Simulation summary

tetragonal CoNiAl2 [P4/mmm]
functional: DFT-LDA
a: 2.798 Å
c lattice constant: 5.696 Å
mass per unit volume: 6.391 g/cc
⟨dNN⟩: 2.432 Å
shortest Ni nearest-neighbour distance: 2.450 Å
maximum distance from Ni to its first-shell neighbors: 2.450 Å

L12 Pt3Zn [Pm-3m]
functional: DFT (PBE)
cell volume per atom: 15.2 Å3/atom
lab value: volume = 14.75 Å³/atom (diffraction)